Crystal; Symmetry; Method; Volume per atom [Å3/atom]; expt.
ScZrPt2Zn2; P-3m1, No. 164; r²SCAN; 16.9; -
C14 Laves phase SmRu2; -; r²SCAN; 18.1; SmRu2 (Fd-3m): volume 18.03 Å³/atom (diffraction)
KNaCeBr6; P42nm, No. 102; r2SCAN+rVV10; 36.2; -
SrCo2Al3; Cmcm; r²SCAN; 17.5; -
Cs2HgIn2Cl6; P-1; r2SCAN+rVV10; 38.0; -
MgIn2GeO6; R3, No. 146; r²SCAN; 11.0; -
Zr2TiNi3PdAs4; Pm, No. 6; r²SCAN; 16.1; -
YbNi5Si3; Pnma, No. 62; r²SCAN; 12.7; -
ZnSbF6; R-3, No. 148; r²SCAN; 14.4; -
RbThSe2F; P21/m; r2SCAN+rVV10; 30.6; -
ScPtAlSi; Cmc21; r²SCAN; 16.3; -
PdPt4Ag; P4/mmm, No. 123; r²SCAN; 15.5; -
Cu8Ag; Immm, No. 71; r²SCAN; 12.1; -
Th4BTe2Se; P2/m; r2SCAN+rVV10; 27.9; -
Sr6Cu2Sn7; C2/m, No. 12; r²SCAN; 30.0; -
LiInSiO4; Pnma; r²SCAN; 11.0; volume 11.02 Å³/atom (293 K, diffraction)
La7Pt2Ag2; Imm2; r²SCAN; 30.9; -
RbBiSiS4; P21/c, No. 14; r2SCAN+rVV10; 26.2; volume 26.63 Å³/atom (153 K, diffraction)
SrCaMgSbAs; Cmc21, No. 36; r2SCAN+rVV10; 29.4; -
Nb2Co; I4/mcm, No. 140; r²SCAN; 15.4; -
Sc4Mg3In; R-3m, No. 166; r²SCAN; 22.8; -
Cu3Zn; Pm-3m, No. 221; r²SCAN; 11.9; -
Ta6FeGa2; P-62m; r²SCAN; 16.4; -
Mg3CrN3; P63/mmc; r²SCAN; 12.6; -
AgGa2O2(PO4); C2/c, No. 15; r²SCAN; 12.7; -
PbAtBr2; C2/m; r2SCAN+rVV10; 40.9; -
Sc5Pd4Si6; Immm, No. 71; r²SCAN; 16.6; volume 16.50 Å³/atom (293 K, diffraction)
Tl2SrPaBr8; P2/m; r2SCAN+rVV10; 38.3; -
Rb3AuAt2; Immm; r2SCAN+rVV10; 48.2; -
V3NiIr2Ga2Al; Amm2; r²SCAN; 13.6; -
C4N4Te; P212121, No. 19; r2SCAN+rVV10; 15.8; volume 16.72 Å³/atom (173 K, diffraction)
VFe4Ga3; Fmmm, No. 69; r²SCAN; 12.4; -